| formula | symmetry | functional | volume [Å³/atom] | observed |
|---|---|---|---|---|
| CsBa2W2ReO12 | P-1 | r2SCAN meta-GGA | 18.0 | - |
| K3SrTeBr3 | P4/mmm | r²SCAN+rVV10 | 35.6 | - |
| LiCa2Si3 | P6/mmm | DFT (PBEsol) | 20.5 | LiCa2Si3 (Pnnm): volume = 21.59 Å³/atom (diffraction) |
| Mg3Cd2Be5Te10 | P1 | r²SCAN+rVV10 | 27.6 | - |
| potassium metagallate | Pbca | r2SCAN meta-GGA | 15.0 | volume = 15.07 Å³/atom (diffraction) |
| Mg4Cd10SnTe16 | Cm | r²SCAN+rVV10 | 34.4 | - |
| Y2Bi4O8Te | P42/mcm | r²SCAN+rVV10 | 20.6 | - |
| CsLi14TaSb4S20 | P21 | r²SCAN+rVV10 | 23.0 | - |
| HfP2S6 | R3 | r²SCAN+rVV10 | 23.2 | - |
| RbSr3N8 | P4/nmm | r²SCAN+rVV10 | 16.3 | - |
| Cs2HgSiTe4 | C2 | r²SCAN+rVV10 | 40.2 | - |
| Y3Pt4 | R-3 | MS2 | 20.2 | - |